First-principles data

[r2SCAN+rVV10] Al2Mg2Se4S [#164]: V/N = 22.5 Å³/atom
[r2SCAN+rVV10] 2H-MoSe2 [#194]: V/N = 20.6 Å³/atom
[r2SCAN meta-GGA] BaCuSeF [P4/nmm]: V/N = 20.4 Å³/atom
[r2SCAN meta-GGA] AgCeAs2 [#129]: V/N = 21.4 Å³/atom; vs experiment: volume = 21.88 Å³/atom (diffraction)